Formula  Space group  System  Functional  Volume [Å³/atom]  lab value
Bi3N3O4Ta2  #119  -  DFT-r2SCAN  13.7  -
Ta3VO10  Pm  at 10 GPa  DFT-r2SCAN  12.8  -
Cd2SeTe  R3m  +1.5% biaxial strain in the (0001) plane  PET-OMat-S+D3(BJ) (machine-learned potential)  32.1  -
Ruddlesden–Popper Li2O7SrTa2  #139  under biaxial strain of +2.4% in the (001) plane  DFT (LDA)  11.5  unstrained Li2O7SrTa2 (I4/mmm): volume 11.83 Å³/atom (diffraction)
Al3CuEr2  #166  uniaxial strain ∥ [0001]: -0.8%  DFT (LDA)  17.9  -
ScAgSTe  Pmm2  -  DFT-r2SCAN  23.5  -
B2CoFe2Mn  #8  under biaxial strain of -0.8% in the (001) plane  SevenNet-0 (machine-learned potential)  8.8  -
rocksalt rubidium iodide  #225  under 1.5 GPa  DFT-PBE  46.9  RbI (Fm-3m) at ambient pressure: volume 49.21 Å³/atom (diffraction)